BaIn2Sb4 (barium indium antimonide) (Pnma), temperature: 300
functional: PBEsol
largest principal value of the PBEsol BTE lattice thermal conductivity tensor at 300 K: 1.32 W/mK
directionally averaged isotopically pure lattice thermal conductivity κ_lat at 300 K from the Boltzmann transport equation with the PBEsol functional: 0.90 W/mK
PBEsol-BTE ratio of four-phonon to total scattering for heat-transporting modes at T = 300 K: 9.2 %
PBEsol BTE phonon MFP at 50% thermal conductivity accumulation at 300 K: 25.7 nm
lattice thermal conductivity along the a axis at 300 K from the Boltzmann transport equation with the PBEsol functional: 0.77 W/mK
PBEsol phonon thermal conductivity in the b direction at 300 K from Boltzmann transport theory: 1.32 W/mK
measured: thermal conductivity 1.7 W/(m K) (298 K, total, ingot sample, p-type)

HgZn2Te3 (mercury zinc telluride) (Cc), temperature: 300, grain: 20
functional: PBEsol
largest principal value of the PBEsol BTE lattice thermal conductivity tensor at 300 K: 2.43 W/mK
directionally averaged isotopically pure lattice thermal conductivity κ_lat at 300 K from the Boltzmann transport equation with the PBEsol functional: 2.26 W/mK
PBEsol-BTE ratio of four-phonon to total scattering for heat-transporting modes at T = 300 K: 23.5 %
PBEsol BTE phonon MFP at 50% thermal conductivity accumulation at 300 K: 151.5 nm
lattice thermal conductivity along the a axis at 300 K from the Boltzmann transport equation with the PBEsol functional: 2.42 W/mK
PBEsol phonon thermal conductivity in the b direction at 300 K from Boltzmann transport theory: 1.98 W/mK

scheelite-type SrMoO4 (I4_1/a), temperature: 300, grain: 20
functional: PBEsol
largest principal value of the PBEsol BTE lattice thermal conductivity tensor at 300 K: 3.20 W/mK
directionally averaged isotopically pure lattice thermal conductivity κ_lat at 300 K from the Boltzmann transport equation with the PBEsol functional: 3.11 W/mK
PBEsol-BTE ratio of four-phonon to total scattering for heat-transporting modes at T = 300 K: 8.1 %
PBEsol BTE phonon MFP at 50% thermal conductivity accumulation at 300 K: 13.8 nm
lattice thermal conductivity along the a axis at 300 K from the Boltzmann transport equation with the PBEsol functional: 3.20 W/mK
PBEsol phonon thermal conductivity in the b direction at 300 K from Boltzmann transport theory: 3.20 W/mK
measured: thermal conductivity 4.04 W/(m K) (in the basal plane, 295 K, quoted from Flournoy and Brixner 1965)

stannite CuZn2GaSe4, temperature: 300
functional: PBEsol
largest principal value of the PBEsol BTE lattice thermal conductivity tensor at 300 K: 11.02 W/mK
directionally averaged isotopically pure lattice thermal conductivity κ_lat at 300 K from the Boltzmann transport equation with the PBEsol functional: 10.98 W/mK
PBEsol-BTE ratio of four-phonon to total scattering for heat-transporting modes at T = 300 K: 14.8 %
PBEsol BTE phonon MFP at 50% thermal conductivity accumulation at 300 K: 187.6 nm
lattice thermal conductivity along the a axis at 300 K from the Boltzmann transport equation with the PBEsol functional: 10.63 W/mK
PBEsol phonon thermal conductivity in the b direction at 300 K from Boltzmann transport theory: 10.63 W/mK

defect chalcopyrite ZnGa2S4, temperature: 300
functional: PBEsol
largest principal value of the PBEsol BTE lattice thermal conductivity tensor at 300 K: 15.60 W/mK
directionally averaged isotopically pure lattice thermal conductivity κ_lat at 300 K from the Boltzmann transport equation with the PBEsol functional: 13.52 W/mK
PBEsol-BTE ratio of four-phonon to total scattering for heat-transporting modes at T = 300 K: 8.0 %
PBEsol BTE phonon MFP at 50% thermal conductivity accumulation at 300 K: 143.4 nm
lattice thermal conductivity along the a axis at 300 K from the Boltzmann transport equation with the PBEsol functional: 11.87 W/mK
PBEsol phonon thermal conductivity in the b direction at 300 K from Boltzmann transport theory: 11.87 W/mK

Ag2AlBS4 (I-4), temperature: 300
functional: PBEsol
largest principal value of the PBEsol BTE lattice thermal conductivity tensor at 300 K: 1.32 W/mK
directionally averaged isotopically pure lattice thermal conductivity κ_lat at 300 K from the Boltzmann transport equation with the PBEsol functional: 1.27 W/mK
PBEsol-BTE ratio of four-phonon to total scattering for heat-transporting modes at T = 300 K: 29.1 %
PBEsol BTE phonon MFP at 50% thermal conductivity accumulation at 300 K: 6.0 nm
lattice thermal conductivity along the a axis at 300 K from the Boltzmann transport equation with the PBEsol functional: 1.32 W/mK
PBEsol phonon thermal conductivity in the b direction at 300 K from Boltzmann transport theory: 1.32 W/mK

ordered Hg0.5Zn0.5Se0.5S0.5 (R3m), temperature: 300
functional: PBEsol
largest principal value of the PBEsol BTE lattice thermal conductivity tensor at 300 K: 3.28 W/mK
directionally averaged isotopically pure lattice thermal conductivity κ_lat at 300 K from the Boltzmann transport equation with the PBEsol functional: 2.87 W/mK
PBEsol-BTE ratio of four-phonon to total scattering for heat-transporting modes at T = 300 K: 32.5 %
PBEsol BTE phonon MFP at 50% thermal conductivity accumulation at 300 K: 27.5 nm
lattice thermal conductivity along the a axis at 300 K from the Boltzmann transport equation with the PBEsol functional: 3.28 W/mK
PBEsol phonon thermal conductivity in the b direction at 300 K from Boltzmann transport theory: 3.28 W/mK

Ag2MgGeSe4 (I-4), temperature: 300
functional: PBEsol
largest principal value of the PBEsol BTE lattice thermal conductivity tensor at 300 K: 0.61 W/mK
directionally averaged isotopically pure lattice thermal conductivity κ_lat at 300 K from the Boltzmann transport equation with the PBEsol functional: 0.58 W/mK
PBEsol-BTE ratio of four-phonon to total scattering for heat-transporting modes at T = 300 K: 31.6 %
PBEsol BTE phonon MFP at 50% thermal conductivity accumulation at 300 K: 9.9 nm
lattice thermal conductivity along the a axis at 300 K from the Boltzmann transport equation with the PBEsol functional: 0.61 W/mK
PBEsol phonon thermal conductivity in the b direction at 300 K from Boltzmann transport theory: 0.61 W/mK